VWS2Te2 in #156
functional: r2SCAN+rVV10
formation energy: -0.60 eV/atom

tellurium in #148, under 0.5 GPa
functional: hybrid DFT (HSE06)
remark: without LO-TO splitting
highest zone-center phonon frequency: 154 cm-1
measured: Te (P3221) at ambient pressure: highest zone-centre phonon = 141 cm⁻¹ (Raman at room temperature)